When Ba₃Sn₂N₂ (space group P2₁/m) is calculated with DFT-r2SCAN, the average volume per atom is 29.2 Å³ per atom. We ran r2SCANh on Ca3Al2O6 (space group P21) and found that its average volume per atom is 13.6 Å³ per atom. In the lab, Ca3Al2O6 (Pm-3m) shows a volume of 13.43 Å³/atom (diffraction). When ZnInAsSe (space group R3m) is calculated with DFT-r2SCAN, the average volume per atom is 25.8 Å³ per atom. We ran r2SCAN+D4 on AsSeS (space group P2₁/c) and found that its average volume per atom is 25.3 Å³ per atom. When Mn₃(AsO₄)₂ (manganese orthoarsenate) (space group I4̄) is calculated with r2SCAN+U, the average volume per atom is 12.4 Å³ per atom. Measurements on Mn3(AsO4)2 (P21/c) find a volume of 13.09 Å³/atom (296 K, diffraction). When ZnGe(PO4)2 (space group P3221) is calculated with r2SCAN+rVV10, the average volume per atom is 12.4 Å³ per atom. When Sc₅CN₄ (space group I4/m) is calculated with DFT-r2SCAN, the average volume per atom is 11.6 Å³ per atom. When Pd₂Te (space group Cmc2₁) is calculated with DFT-r2SCAN, the average volume per atom is 18.6 Å³ per atom. When TiNbAlC (space group P3̄m1) is calculated with DFT-r2SCAN, the average volume per atom is 14.2 Å³ per atom. We ran DFT-r2SCAN on Ni₅Pt₃ (space group P4/mmm) and found that its average volume per atom is 12.5 Å³ per atom. We ran DFT-r2SCAN on Sc₄Zn₃Ga (space group R3̄m) and found that its average volume per atom is 18.5 Å³ per atom. We ran DFT-r2SCAN on K6CoS4 (space group P63mc) and found that its average volume per atom is 28.6 Å³ per atom.